Simulation summary

With RPBE, we obtain for the (0001) surface of Ta3GaC2 [P63/mmc] (slab: large) an energy of oxygen adsorption with the revised Perdew–Burke–Ernzerhof (RPBE) functional of -2.012 eV.

Calculations on the (401) surface plane of monoclinic Gd4CCl5 [C2/m, No. 12] with r2SCAN meta-GGA yield a surface energy σ of 0.3 J m⁻².

Calculations on double perovskite Ba2LuSbO6 with HSE06 hybrid DFT yield a theoretical band gap E_g of 5.5 eV.

With r²SCAN+U, we obtain for hexagonal CoCN2 [P63/mmc, No. 194] an atomic volume of 10 Å³/atom. As measured, CoCN2 (P63/mmc) has a volume of 10.49 Å³/atom (293 K, diffraction).

With r2SCAN meta-GGA, we obtain for a neutral O vacancy defect (Vac_O) in wolframite-type NiMoO4 [P2/c, No. 13] a change in net spin moment caused by a single vacancy of 0.07 μB.

With r2SCAN meta-GGA, we obtain for triclinic Al9Sb8N [P1, No. 1] an atomic volume of 27 Å³/atom.

With the study of a defect (r²SCAN+rVV10, against HSE06's band edges), we obtain for substitutional Bi on the Se site (Bi_Se) in rhombohedral Sb2Se2S [R-3m, No. 166] a mid-gap defect formation energy in the most favourable chemical-potential limit of 0.75 eV.

Calculations on orthorhombic Pt3Ge2 [Cmcm, No. 63] with DFT (PBEsol) yield a net magnetic moment μ of 0.0 μB/atom.

With r²SCAN+rVV10, against HSE06's band edges, we obtain for interstitial H (H_i) in trigonal InSiTe3 [P-31m, No. 162] an ionisation energy of the defect's deepest level with respect to the closer band edge of 0.18 eV, a donor energy level below the bottom of the conduction band of 0.18 eV, an acceptor level above the VBM of 0.77 eV and a defect formation energy of interstitial hydrogen in the +1 charge state for E_F at the top of the valence band of 0.92 eV.

With QSGW with the vertex, we obtain for trigonal CdS2O6F2 [P-3, No. 147] a fundamental gap from vertex-corrected quasiparticle self-consistent GW of 9.48 eV and a minimum vertical gap E_g,dir at the vertex-corrected QSGW level of 10.36 eV.

With HSE06 with spin-orbit coupling where it matters, averaged at 300 K, over all directions, we obtain for tetragonal Ag2MgGeO4 [I-4, No. 82] a direction-averaged hole mass from HSE06 of 3.28 m_0.

With r2SCAN meta-GGA, we obtain for trigonal Sc3As2S [P-3m1, No. 164] a crystal elongation from the Wulff construction of 1, an equilibrium morphology flatness of 1, an area fraction of the dominant facet family in the Wulff shape of 99 %, a surface energy weighted by Wulff facet area fractions of 0.692 J m⁻², a formation energy of a 5 nm nanoparticle of -1.659 eV/atom and an equilibrium crystal shape (ECS) sphericity Ψ of 0.81.

With HSE06 hybrid DFT, we obtain for paralstonite BaCa(CO3)2 a theoretical band gap E_g of 6.1 eV.

With r2SCAN meta-GGA, we obtain for the (101) surface plane of tetragonal Sc16RhAl47 [I4/mmm, No. 139] a surface energy σ of 1.4 J m⁻².

Calculations on orthorhombic LiCo3Ga4 [Pmmm, No. 47] with r2SCAN meta-GGA yield a compression modulus of 127 GPa.

Calculations on monoclinic Sr2LaSbO6 [P21/c, No. 14] with an estimate of Ce³⁺'s light (r²SCAN+U ΔSCF and a learned potential's force constants, scaled to measurement) yield an estimated Ce³⁺ 5d–4f photoluminescence (PL) energy of 2.73 eV.